DFT results

LDA predicts that antimony(III) iodide in P63 (-3.6% strain along [11-20], no Poisson relaxation) (remark: doubtful) has a ΔE vs. the undeformed cell of 7.384 meV/atom and an applied uniaxial stress (σ > 0 for tension) of -1.804 GPa. PBEsol predicts that ZrSi2N4 in Cc (on the lattice of GeSi2N4) has a theoretical minimum direct band gap of 1.949 eV. PET-MAD-S 1.6 (machine-learned potential) predicts that Al1 Ga1 Li2 Te4 in I-4 has a Hill shear modulus of 14.24 GPa, a Hill-averaged Young's modulus of 36.62 GPa, a stiffness matrix element C11 of 40.36 GPa, a stiffness matrix element C12 of 19.97 GPa, a stiffness matrix element C13 of 23.71 GPa and a stiffness matrix element C33 of 41.87 GPa. PBE+D3(BJ) gives S1 Se1 W1 in P3m1 (+0.75% strain applied along the [11-20] axis) a lattice parameter a of 3.218 Å, a unit-cell parameter c of 24.89 Å, a density of 8.733 g/cm³, a mean nearest-neighbor separation of 2.460 Å, a shortest W nearest-neighbour distance of 2.410 Å and a longest W bond length in the first coordination shell of 2.536 Å. GLLB-SC gives Ti3Pt3Ge2Si in I-4m2 a hole effective mass (harmonic mean over directions) of 0.647 m₀. LDA+U gives beta-H2NiO2 a magnetic moment of 0.40 Bohr magnetons per atom. PBE gives Ni1 Pt1 Si4 V2 in Pm an average volume per atom of 14.3 Å³ per atom. PBEsol+D3(BJ) predicts that Al2 As1 Ga1 Sb2 in P3m1 has a lowest ω_opt(Γ) (< 0 if imaginary) of 40.75 cm^-1. PBE predicts that tetragonal dimanganese antimonide has a magnetic moment of 0.00 Bohr magnetons per atom. When Mn2Sb (P4/nmm) is measured, the saturation moment per atom is 0.553 μB (polycrystal, SQUID magnetometry). HSEsol predicts that 2H-copper indium oxide has a theoretical electronic band gap of 1.80 eV. MACE-MPA-0 (machine-learned potential) predicts that Hf1 Se10 Zr4 in R-3m has a formation energy per atom of -1.04 eV atom⁻¹. LDA gives Ge1 Pb2 Si5 in Cmm2 (+1.6% strain applied along the [001] axis) a theoretical electronic band gap of 0.00 eV. r²SCAN0 predicts that 2H-tungsten(IV) selenide in P63/mmc (+2% (0001) biaxial strain, out-of-plane dimension fixed) has a theoretical electronic band gap of 2.12 eV. Experiment gives unstrained WSe2 (P63/mmc) a band gap of 1.16 eV (single crystal, indirect, photocurrent spectroscopy). PET-OMat-S (machine-learned potential) gives ThCo2 in P6/mmm a formation energy per atom of -0.23 eV atom⁻¹. LAK gives B2 CoHf in Pm-3m (remark: not the ground state) an average volume per atom of 16.7 Å³ per atom. When it is measured, the volume is 15.84 Å³/atom (diffraction). LDA predicts that WVSe4 in P-6m2 has a magnetic moment of 0.12 Bohr magnetons per atom. LDA gives quartz-type gallium(III) arsenate an effective mass of electrons of 0.45 m₀. GFN1-xTB (tight binding) predicts that C2 N2 Ti3 V1 in R-3m (-0.8% strain applied along the [0001] axis) has an average volume per atom of 8.9 Å³ per atom. PBEsol predicts that Ni1 Zr2 in I4/mcm (under 4 GPa) has an average volume per atom of 17.2 Å³ per atom. As measured, Ni1 Zr2 (I4/mcm) at ambient pressure has a volume of 18.47 Å³/atom (diffraction). AM05 gives Hg6 S1 Se4 Te1 in P3m1 (remark: doubtful: it includes the strain energy of another functional's geometry) a formation energy per atom of -0.18 eV atom⁻¹. LDA (VWN) predicts that Fe1 Ge1 Ni1 in P63/mmc (+1.6% isotropic strain within the (11-20) plane) has a magnetic moment of 0.74 Bohr magnetons per atom. r²SCAN gives As1 B1 Ga1 N1 in P3m1 (under 1.5 GPa) a theoretical electronic band gap of 0.00 eV. PBEsol gives B2 TiRu in Pm-3m (at 5 GPa) a DOS within ~0.2 eV of E_F of 0.253 states/eV per atom, a mean magnitude of the group velocity on the Fermi surface of 7.524 10⁵ m/s and a m.p. of 2663 K. Experiment gives TiRu (CsCl type, Pm-3m) at ambient pressure a melting point of 2120 °C, or 2393 K. PBEsol predicts that Fe1 La1 O6 Pb1 Ti1 in F-43m has a DOS within ~0.2 eV of E_F of 0.395 states/eV per atom, a spin polarisation near the Fermi level of -99.97 % and a maximum local spin moment of 0.925 μB. PBE+U gives NaV2O5 in Pmn21 a formation energy per atom of -2.41 eV atom⁻¹. mBJ predicts that Sc2BiAlO6 in Cm has a hole effective mass (harmonic mean over directions) of 1.401 m₀. PBEsol predicts that Al7 N8 Sc1 in P3m1 (remark: doubtful) has a hole effective mass (harmonic mean over directions) of 2.224 m₀. PBE gives Al2 Hf1 O6 Pb1 in Imm2 an effective mass of electrons of 1.14 m₀. PBEsol predicts that Bi1 Ga1 In2 O6 in R3 has an average volume per atom of 12.6 Å³ per atom. r²SCAN predicts that wurtzite GaN in P63mc has a theoretical electronic band gap of 2.31 eV. When it is measured, the band gap is 3.39 eV (2H, direct). PBE gives Sb2S2Te in I4/mmm (at 1 GPa) a volume change of -2.029 %. PBE+D3(BJ) gives Se6 Sn2 V1 in P-3m1 a formation energy per atom of -0.40 eV atom⁻¹.